Simulation summary

Ga2Ca6O (Fm-3m) / SevenNet-l3i5 (machine-learned potential) / isotropic shear modulus μ (Hill approximation): 18.30 GPa / Young's modulus (Voigt–Reuss–Hill average): 46.24 GPa / elastic stiffness c11: 46.41 GPa / elastic stiffness c12: 25.65 GPa / elastic stiffness c44: 26.75 GPa / Voigt-Reuss-Hill Poisson ratio ν_VRH: 0.263
InMn (P4/mmm) / r²SCAN / volume: 18.5 Å^3/atom
MgPbS2 (P3m1), at p = 4 GPa / PBEsol / calculated Eg: 0.85 eV
LaNa3As2 (P-3m1) / GW (G0W0@HSE06) (remark: doubtful: the result may have an error that comes from the set-up or the analysis) / median ħω of optical transitions: 4.114 eV
TiY3O6 (R3) / r²SCAN / volume: 13.4 Å^3/atom
Ni2CaAs2 (P4/nmm) / PBEsol / volume: 15.9 Å^3/atom
C28H18N2O2 (P2_1/c), at p = 4.5 GPa / optPBE-vdW (remark: doubtful: the gap is so narrow that the bands may be crossed or inverted) / calculated Eg: 0.11 eV; vs experiment: C28H18N2O2 (P21/c): optical gap = 1.7 eV (film, UV-vis absorption edge)
Sn3AgNi3 (Cm) / PET-OMat-S (machine-learned potential) / volume: 17.6 Å^3/atom
Cd3AsCl3 (Pm) / GAM / calculated direct gap Eg,dir: 0.598 eV
PtZr2S6 (P-31m), +1% isotropic strain within the (0001) plane / HSE06+D3 / calculated direct gap Eg,dir: 2.292 eV / median ħω of optical transitions: 4.950 eV / energy relative to the unstrained structure: 1.607 meV/atom / ⟨σ∥⟩ (tension positive): 1.223 GPa
Pt3NiSrS5O3 (Cm) / r2SCAN+rVV10 / volume: 19.6 Å^3/atom
Pt2HfS2Se4 (P3m1), at p = 0.5 GPa / r2SCAN+D3(BJ) / calculated Eg: 0.38 eV